1. PdRuZn2 (space group Pmm2), +1% biaxial strain in the (010) plane, other dimensions held: PBEsol D(E) averaged from about 0.2 eV below to about 0.2 eV above EF 0.727 states/eV per atom, average Fermi velocity 3.572 10⁵ m/s
2. AlW (space group Cmm2): PW91 D(E) averaged from about 0.2 eV below to about 0.2 eV above EF 0.491 states/eV per atom
3. B8MnW (space group P2/m), on the lattice of CrMnB8: LDA D(E) averaged from about 0.2 eV below to about 0.2 eV above EF 0.232 states/eV per atom, spin polarization near EF 21.90 %, largest single-site spin moment (m_max) 0.420 μ_B
4. Co3Fe (space group C2/m): WC D(E) averaged from about 0.2 eV below to about 0.2 eV above EF 0.964 states/eV per atom, average Fermi velocity 2.973 10⁵ m/s, spin polarization near EF -48.60 %, largest single-site spin moment (m_max) 2.457 μ_B
5. Hf2ZrCN2 (space group Imm2): PBEsol D(E) averaged from about 0.2 eV below to about 0.2 eV above EF 0.258 states/eV per atom
6. θ-tantalum nitride (space group P-6m2), +1% biaxial strain in the (0001) plane, other dimensions held: PBEsol D(E) averaged from about 0.2 eV below to about 0.2 eV above EF 0.037 states/eV per atom, strain energy Es 5.761 meV/atom, average of the two in-plane principal stresses (tension taken as positive) 8.479 GPa
7. C3Ge5 (space group P3m1): vdW-DF-cx D(E) averaged from about 0.2 eV below to about 0.2 eV above EF 0.194 states/eV per atom
8. AlNaSi (space group P4/nmm): LDA D(E) averaged from about 0.2 eV below to about 0.2 eV above EF 0.142 states/eV per atom
9. Cu5NiSn2 (space group Pmm2), -1.2% uniaxial strain along [001]: PBEsol D(E) averaged from about 0.2 eV below to about 0.2 eV above EF 0.343 states/eV per atom, uniaxial stress (tension positive) -1.090 GPa
10. Pd7Ga3 (space group C2/m), -1% biaxial strain in the (001) plane: r²SCAN D(E) averaged from about 0.2 eV below to about 0.2 eV above EF 0.269 states/eV per atom, strain energy Es 2.158 meV/atom, average of the two in-plane principal stresses (tension taken as positive) -2.428 GPa
11. ScTaSb2Cl2 (space group P2/m), on the lattice of ScTaBi2Cl2: rev-vdW-DF2 D(E) averaged from about 0.2 eV below to about 0.2 eV above EF 0.396 states/eV per atom
12. Co2Fe5Pd2Pt (space group Amm2): SCAN D(E) averaged from about 0.2 eV below to about 0.2 eV above EF 0.665 states/eV per atom, spin polarization near EF -62.46 %, largest single-site spin moment (m_max) 3.187 μ_B
13. AgMo4 (space group Fmmm): PBE D(E) averaged from about 0.2 eV below to about 0.2 eV above EF 0.653 states/eV per atom
14. CePtSi2 (space group Cmcm): LDA D(E) averaged from about 0.2 eV below to about 0.2 eV above EF 1.472 states/eV per atom, spin polarization near EF 28.31 %, largest single-site spin moment (m_max) 0.167 μ_B; vs experiment: ordered moment 0.45 μB (CeNiGe2-type orthorhombic, powder, for Ce, 0.3 K, neutron diffraction)
15. LaAg2In (space group Fm-3m): PBEsol D(E) averaged from about 0.2 eV below to about 0.2 eV above EF 0.392 states/eV per atom, average Fermi velocity 6.198 10⁵ m/s
16. LaCuGe (space group P63/mmc), on the lattice of LaCuSn: rSCAN (remark: doubtful) D(E) averaged from about 0.2 eV below to about 0.2 eV above EF 0.142 states/eV per atom
17. GeHfN2 (space group P4/nmm): PBE D(E) averaged from about 0.2 eV below to about 0.2 eV above EF 0.181 states/eV per atom
18. SiSn (space group Cm): LDA D(E) averaged from about 0.2 eV below to about 0.2 eV above EF 0.076 states/eV per atom
19. FeBr2, sheet, +4% biaxial strain in its plane: LDA D(E) averaged from about 0.2 eV below to about 0.2 eV above EF 1.534 states/eV per atom, spin polarization near EF -100 %, largest single-site spin moment (m_max) 3.333 μ_B
20. Se3Sn2Te (space group P3m1): vdW-DF-cx D(E) averaged from about 0.2 eV below to about 0.2 eV above EF 0.520 states/eV per atom
21. CrMoN2 (space group Pmm2), -1% biaxial strain in the (001) plane: PBEsol D(E) averaged from about 0.2 eV below to about 0.2 eV above EF 0.627 states/eV per atom, average Fermi velocity 3.480 10⁵ m/s
22. nickeline (nickel arsenide), -3% biaxial strain in the (0001) plane: r²SCAN D(E) averaged from about 0.2 eV below to about 0.2 eV above EF 0.451 states/eV per atom
23. Al2As4Ga3N (space group R3m): LDA D(E) averaged from about 0.2 eV below to about 0.2 eV above EF 0.075 states/eV per atom
24. TiNbRu2 (space group P4/mmm), +3.6% shear strain between [110] and [001]: PBE+rVV10L D(E) averaged from about 0.2 eV below to about 0.2 eV above EF 0.802 states/eV per atom, average Fermi velocity 3.225 10⁵ m/s
25. CdGe3Rh (space group I4mm): PBE+SOC D(E) averaged from about 0.2 eV below to about 0.2 eV above EF 0.358 states/eV per atom
26. rutile manganese dioxide: PW91 D(E) averaged from about 0.2 eV below to about 0.2 eV above EF 0.214 states/eV per atom, largest single-site spin moment (m_max) 2.415 μ_B; vs experiment: ordered moment 2.34 μB (for Mn)
27. PdPtSbSn (space group P3m1): PBEsol D(E) averaged from about 0.2 eV below to about 0.2 eV above EF 0.432 states/eV per atom, average Fermi velocity 7.191 10⁵ m/s
28. Ag2Al4CoNi (space group I4mm): WC D(E) averaged from about 0.2 eV below to about 0.2 eV above EF 0.326 states/eV per atom
29. As4LaSr2Ta (space group C2/m): PBE D(E) averaged from about 0.2 eV below to about 0.2 eV above EF 0.206 states/eV per atom
30. Ag3Ca (space group I4/mmm): LDA D(E) averaged from about 0.2 eV below to about 0.2 eV above EF 0.419 states/eV per atom, average Fermi velocity 7.766 10⁵ m/s
31. iron selenide (space group P6_3mc): r²SCAN (remark: not the ground state) D(E) averaged from about 0.2 eV below to about 0.2 eV above EF 0.897 states/eV per atom, spin polarization near EF -86.02 %, largest single-site spin moment (m_max) 3.414 μ_B
32. HfO4W (space group Cmmm): PBEsol D(E) averaged from about 0.2 eV below to about 0.2 eV above EF 0.699 states/eV per atom